{"compound": "rhombohedral Zn₂ScSbO₆", "space_group": "R3", "method": "r2SCANh", "formation enthalpy [eV/atom]": -2.17}
{"compound": "tetragonal Be₂SnGeP₄", "space_group": "I4̄", "method": "r2SCANh", "total magnetic moment per atom [μB/atom]": 0.00}
{"compound": "cubic Mg₃NiO₄", "space_group": "Pm3̄m", "method": "r2SCAN+U", "Debye average elastic wave velocity (v_m) [km s⁻¹]": 5.98, "longitudinal sound velocity along the fastest direction [km s⁻¹]": 9.06, "min. single-crystal sound speed (all directions) [km s⁻¹]": 5.13, "polycrystalline specific acoustic impedance ρv_L [MRayl]": 39.0, "κ_min (Cahill, 300 K) [W/m-K]": 1.67}
{"compound": "tetragonal Ga₂GeSe", "space_group": "I4̄2d", "method": "perturbation theory (r2SCAN)", "ε_∞ (AMSET input)": 12.1}
{"compound": "orthorhombic Pd₃Sn₂As", "space_group": "Cmc2₁", "method": "r²SCAN", "volume per atom [Å³ per atom]": 18.9}
{"compound": "CuZn3InS5", "space_group": "P1", "method": "r2SCANh", "remark": "without LO-TO splitting", "highest phonon wavenumber at q = 0 (without LO–TO splitting) [cm⁻¹]": 352}
{"compound": "monoclinic Sc₄Se₃S₂", "space_group": "C2/m", "method": "r2SCAN+rVV10", "formation enthalpy [eV/atom]": -2.04}
{"compound": "cubic Sc₂PdAl", "space_group": "Fm3̄m", "system": "(110) facet", "method": "r²SCAN", "electron work function [eV]": 3.87}
{"compound": "tetragonal Al₂GeTe", "space_group": "I4̄2d", "method": "Boltzmann equation in r2SCAN", "coherence fraction κ_C/(κ_P + κ_C) at 300 K from r2SCAN BTE calculations [%]": 0.69, "κ_L anisotropy (max/min) at 300 K from the r²SCAN phonon BTE": 1.07, "smallest principal value of the lattice thermal conductivity tensor at 300 K from the Boltzmann transport equation with r²SCAN [W/m-K]": 21.44, "mean relative phonon linewidth at 300 K (BTE, r2SCAN) [%]": 0.72, "isotropic average of the lattice thermal conductivity at 300 K at the r2SCAN level [W/m-K]": 22.4}
{"compound": "monoclinic La₅NiI₅", "space_group": "C2/m", "method": "HSE06", "density [g cm⁻³]": 5.94, "energy above the convex hull of competing phases [meV/atom]": 34}
{"compound": "epsilon-InSe", "space_group": "P-6m2", "method": "strained cells' levels (r2SCAN, without spin-orbit coupling)", "deformation potential E_def of the valence band [eV]": 2.8}
{"compound": "rhombohedral LiMg₃Cu₈", "space_group": "R3m", "method": "phonons alone in r2SCAN, at 300 K", "electron mean free path λ at 300 K (r2SCAN, with any SOC correction) [nm]": 16.0, "phonon-limited electrical resistivity at 300 K (r2SCAN, including any spin-orbit correction) [μΩ cm]": 8.04}
{"compound": "hexagonal Sc₃ZrB₈", "space_group": "P6/mmm", "method": "r²SCAN", "total magnetic moment per atom [μB/atom]": 0.00}
{"compound": "rhombohedral CdAlBiTe", "space_group": "R3m", "system": "temperature: 300, mass of: Al, mass: 115.0", "method": "Boltzmann equation in r2SCAN, with Al's mass set to 115", "relative coherence contribution to the lattice thermal conductivity at 300 K (BTE, r2SCAN, one element's mass changed) [%]": 1.00, "Γ_4ph/Γ_total of heat-carrying phonons at 300 K (r2SCAN, BTE, mass of one element changed) [%]": 24.0, "phonon mean free path at 50% cumulative lattice thermal conductivity at 300 K (BTE, r2SCAN, one element's mass changed) [nm]": 141.2, "r2SCAN phonon thermal conductivity in the a direction at 300 K from Boltzmann transport theory with one element's mass artificially altered [W/m-K]": 6.77, "b-axis lattice thermal conductivity at 300 K (BTE, r2SCAN) with the atomic mass of one element changed [W/m-K]": 6.77, "lattice thermal conductivity along the c axis at 300 K (BTE, r2SCAN, one element's mass modified) [W/m-K]": 5.96}
{"compound": "CaAl2O4", "space_group": "Fd-3m", "method": "Boltzmann equation in r2SCAN", "coherence fraction κ_C/(κ_P + κ_C) at 300 K from r2SCAN BTE calculations [%]": 14.00, "κ_L anisotropy (max/min) at 300 K from the r²SCAN phonon BTE": 1.00, "smallest principal value of the lattice thermal conductivity tensor at 300 K from the Boltzmann transport equation with r²SCAN [W/m-K]": 7.70, "mean relative phonon linewidth at 300 K (BTE, r2SCAN) [%]": 3.70, "isotropic average of the lattice thermal conductivity at 300 K at the r2SCAN level [W/m-K]": 7.7}
{"compound": "MgHgZn2S4", "space_group": "I-42m", "system": "wavelength: 355, thickness: 2000, diameter: 50, bias: 3, gap: HSE06, bands: semilocal, hole mobility: 130", "method": "HSE06, with r2SCAN's spin-orbit correction", "remark": "with an input set by hand", "calculated energy gap of the photodiode's absorbing layer [eV]": 2.67}
{"compound": "orthorhombic MoCoB₂", "space_group": "Pnma", "method": "PBEsol", "Allen–Dynes logarithmic average frequency [meV]": 25.9, "clean-limit London penetration depth [nm]": 79, "clean-limit coherence length [nm]": 52, "spread of SC gap Δ(k) over the FS [%]": 31, "electron–phonon coupling constant times mean square phonon energy [meV²]": 758}
{"compound": "cubic CaIn₇", "space_group": "Fm3̄m", "method": "isotropic Eliashberg theory in PBEsol", "superconducting transition temperature from isotropic Eliashberg theory [K]": 3.2}
{"compound": "alpha-ScO(OH)", "space_group": "Pnma", "method": "AMSET without the carriers' screening of phonons (r2SCAN's bands fitted to HSE06's, with spin-orbit coupling)", "relative contribution of polar optical phonons to electron scattering in the pure crystal at 300 K [%]": 92, "best-to-worst-axis S²σ ratio at 300 K from AMSET, at the electron concentration that maximizes the best-axis S²σ": 3.1, "n-type PF_max at 300 K (AMSET, best axis) [μW/(cm K²)]": 15.7, "electron conductivity σ_n at 300 K (10¹⁹ electrons/cm³, AMSET) [S/cm]": 12, "AMSET carrier mobility at an n-type doping level of 10¹⁹ cm⁻³ and T = 300 K [cm²/Vs]": 7}
{"compound": "monoclinic HfZr₅C₅", "space_group": "Cm", "method": "r²SCAN", "formation enthalpy [eV/atom]": -0.98}
{"compound": "orthorhombic Tb₂TeS₂", "space_group": "Immm", "method": "HSE06", "remark": "4f moments left out", "total magnetic moment per atom [μB/atom]": 0.00}
{"compound": "monoclinic Fe₂P₃O₁₀", "space_group": "P2₁/m", "method": "r2SCAN+U", "frequency of the lowest-lying optical mode [cm⁻¹]": 29}
{"compound": "NaCl-type GaTe", "measured": "GaTe (C2/m): volume = 29.94 Å³/atom (diffraction)", "method": "r²SCAN", "volume per atom [Å³ per atom]": 25.1}
{"compound": "corundum-type V₂O₃", "measured": "ordered moment = 1.2 μB (for V)", "method": "r²SCAN", "remark": "the magnetic order is undecided", "highest magnetic moment on any atom [Bohr magnetons]": 1.37, "magnetization [T]": 0.00}
{"compound": "LiNb2O5", "space_group": "Cmcm", "system": "(011) surface", "method": "r²SCAN", "specific surface energy [J m-2]": 0.96}
{"compound": "orthorhombic Sc₃Cu₃Zn", "space_group": "Cmcm", "method": "r2SCAN, with independent particles", "extinction coefficient k of the film at 365 nm": 1.97, "film n at 365 nm": 2.12}
{"compound": "Fe4Pt", "space_group": "I4/m", "method": "r²SCAN", "density [g cm⁻³]": 11.01, "energy above the convex hull of competing phases [meV/atom]": 5, "cohesive energy E_c [eV/atom]": 5.04, "DOS at the Fermi level [per eV per atom]": 0.53}
{"compound": "FeTiO3", "space_group": "P-1", "measured": "FeTiO3 (ilmenite, R-3): refractive index = 2.7 (at 589 nm, in the basal plane)", "method": "r2SCAN+U with independent particles and r2SCAN+U's gap, at long wavelengths", "long-wavelength birefringence in the independent-particle approximation": 0.152, "index of refraction n(λ → ∞) at the independent-particle level": 2.39}
{"compound": "tetragonal DyIr₂Si₂", "space_group": "I4/mmm", "method": "r²SCAN", "bulk resistivity at room temperature [μΩ cm]": 18.5}
{"compound": "sphalerite ZnTe", "method": "an optimally tuned hybrid (PBE-based, with a spin-orbit correction)", "calculated band gap indirectness (E_dir − E_g) from the optimally tuned hybrid [eV]": 0.00}
{"compound": "orthorhombic LiSiON", "space_group": "Pca2₁", "method": "r2SCAN with the gap of HSE06, with independent particles", "largest principal refractive index at 532 nm": 1.81}
{"compound": "monoclinic ordered Sc₀.₂₅Al₀.₇₅N", "space_group": "Cm", "system": "temperature: 300, mass of: Sc, mass: 88.9", "method": "Boltzmann equation in r2SCAN, with Sc's mass set to 88.9", "relative coherence contribution to the lattice thermal conductivity at 300 K (BTE, r2SCAN, one element's mass changed) [%]": 0.00, "Γ_4ph/Γ_total of heat-carrying phonons at 300 K (r2SCAN, BTE, mass of one element changed) [%]": 2.0, "phonon mean free path at 50% cumulative lattice thermal conductivity at 300 K (BTE, r2SCAN, one element's mass changed) [nm]": 166.4, "r2SCAN phonon thermal conductivity in the a direction at 300 K from Boltzmann transport theory with one element's mass artificially altered [W/m-K]": 59.38, "b-axis lattice thermal conductivity at 300 K (BTE, r2SCAN) with the atomic mass of one element changed [W/m-K]": 90.75, "lattice thermal conductivity along the c axis at 300 K (BTE, r2SCAN, one element's mass modified) [W/m-K]": 59.07}